Computed values

Compound; Symmetry; System; Functional; Remark; Result; measured
SrAl4; I4/mmm; -; MACE-MPA-0 (machine-learned potential); without LO-TO splitting; highest zone-center phonon 331 cm-1; -
antifluorite Na2Se; -; +3% axial strain along [001] at fixed cross-section; DFT (LDA); -; "energy relative to the unstrained cell 2.677 meV/atom; uniaxial stress, positive in tension 1.480 GPa"; -
fluorite CdF2; Fm-3m; -; DFT (PBEsol); -; hole mass (harmonic mean over directions) 2.744 m_e; -
γ-TiAl; P4/mmm; at 8 GPa; EAM (force field); -; lowest optical phonon at the zone centre (negative if imaginary) 308.3 cm⁻¹; -
Mo2RhPt; P4mm; -; DFT (PBE); -; volume 15.3 Å³/atom; -
NaNCO; R3m; (0001) plane strained biaxially by +2%, remaining dimensions unchanged; DFT (r2SCAN); -; electron effective mass 0.64 m_e; -
TaMo2; I4/mmm; -; DFT (r2SCAN); -; volume 16.3 Å³/atom; -
rock-salt BaSe; Fm-3m; -1.5% uniaxial strain along [110]; TASK; -; calculated smallest direct gap 3.482 eV; unstrained BaSe (NaCl type, Fm-3m): smallest direct gap = 3.66 eV (single crystal, 2 K, direct gap at X point)
fcc Ti; -; -; DFT (PBE); doubtful: it includes the strain energy of another functional's geometry; energy relative to the hcp structure 57.62 meV/atom; -
NiRu; P4/mmm; -; DFT (r2SCAN); -; resistivity at 300 K 10.5 μΩ cm; -
ε-HfH2; I4/mmm; -; DFT (LDA); -; density of states within about 0.2 eV of the Fermi level 0.165 states/eV per atom; -
hexagonal CdSe; -; -; LAK; -; calculated smallest direct gap 1.264 eV; band gap = 1.75 eV (298 K)
Ti2WAl5; P4/mmm; -; DFT (PBEsol); -; bulk modulus 131 GPa; -
RbSnAs; P6_3mc; in the KSnAs lattice; DFT (LDA); -; calculated smallest direct gap 0.470 eV; -
Al2NP; P-4m2; -; HSE03; -; calculated band gap 0.00 eV; -
MgO; -; -; DFT (PBE); -; volume 9.6 Å³/atom; volume = 9.35 Å³/atom (300 K, diffraction)